Simulation summary

Within MACE-MPA-0 (machine-learned potential), Al1 Ga2 O6 Sc1 (R3) is found to have a GH of 84.65 GPa, an E_Hill of 220.3 GPa, a C11 of 347.2 GPa, a C12 of 159.6 GPa, a C13 of 103.6 GPa and a C33 of 266.4 GPa.
Within DFT (r2SCAN), calcite-type FeBO3 (R-3c) (non-spin-polarized) (remark: doubtful) is found to have a ΔE relative to the FM-initialized calculation of 1161 meV per Fe atom.
antifluorite Na2Se (Fm-3m) (+2% uniaxial strain along [001]) was studied in DFT (PBE) (remark: without LO-TO splitting), where its maximum zone-center phonon frequency (no LO-TO splitting) equals 179 cm^-1.
cubic perovskite PbHfO3 was studied in DFT (PBE), where its ΔHf equals -2.52 eV/atom.
O3 Sr1 Zr1 (Cmcm) (ε_biax = -1.5% in the (001) plane) was studied in rigid-ion Morse (force field), where its V/N equals 13.8 Å3/atom. When unstrained O3 Sr1 Zr1 (Pnma) is measured, the volume is 13.79 Å³/atom (diffraction).
Ba2LaSbO6 (R-3) was studied in HSE06@PBE (remark: doubtful: the k-points may have missed a band edge, or a crossing of bands), where its computed bandgap energy equals 5.93 eV.
Al3 Si1 Ti1 Zr3 (Pm) was studied in DFT (PBE), where its V/N equals 18.1 Å3/atom.
Within DFT (PBE), Al1 N2 Y1 (P4/mmm) (in the YScN2 lattice) is found to have a bulk elastic modulus of 121 GPa.
Br2 Cl4 Rb2 Ti1 (Imm2) (in the Cs2TiCl4Br2 lattice) was studied in DFT (r2SCAN), where its computed bandgap energy equals 1.87 eV.
Within DFT (r2SCAN), tetragonal BaTiO3 (ε_biax = +0.8% in the (110) plane) is found to have a computed bandgap energy of 2.21 eV. Experimentally, unstrained BaTiO3 (P4mm) has a band gap of 3.4 eV.
Within revPBE, Cr1 N4 Ti2 W1 (P-3m1) (remark: not the ground state) is found to have a N(E) within ~0.2 eV of EF of 0.423 states/eV per atom, a spin polarisation in the vicinity of the Fermi level of -12.87 % and a largest atomic spin magnetic moment of 1.780 μ_B.
Within optB88-vdW, Hf1 Si2 Ti1 (P21/m) (uniaxial strain ∥ [100]: -0.8%) is found to have a N(E) within ~0.2 eV of EF of 0.282 states/eV per atom.